Simulation summary

Compound & Symmetry & observed & Method & Remark & Enthalpy of formation [eV/atom] \\
\hline
Ag2MgSiS4 & I-4 & - & WC & - & -0.67 \\
Sr2LaNi & P4mm & - & LDA & - & -0.01 \\
Co2LaSi & R-3m & - & MACE-MPA-0 (machine-learned potential) & - & -0.48 \\
Zn2CaTeO6 & R3 & - & r2SCAN & - & -1.83 \\
Ba5SeS3Te & Cm & - & r2SCAN & - & -2.34 \\
GeSO & Cm & - & HSE06 & doubtful: it includes the strain energy of another functional's geometry & -0.76 \\
AlLiS2 & P-4m2 & - & LDA & - & -1.42 \\
Mg2Sc6N & Fm-3m & - & MS1 & - & -0.43 \\
Al2In2PAs3 & P3m1 & - & PET-OMAD-S (machine-learned potential) & - & -0.30 \\
Ti3Te & Pm-3m & - & LDA & - & -0.37 \\
ZrCaO3 & R-3 & ZrCaO3 (Pnma): formation enthalpy -3.662 eV/atom (298 K, Kubaschewski's thermochemical tables) & LDA & doubtful: it includes the strain energy of another functional's geometry & -3.78 \\
ordered CdSe0.375Te0.625 & P3m1 & - & r2SCAN & - & -0.62 \\
AlCuOs & P4/nmm & - & optB88-vdW & doubtful: it includes the strain energy of another functional's geometry & -0.19 \\
MgKN3O6 & R3 & - & PBEsol & - & -0.98 \\
CaBe2P2 & P-3m1 & - & BEEF-vdW & - & -0.74 \\
YSbO4 & I41/a & - & r2SCAN & - & -2.58 \\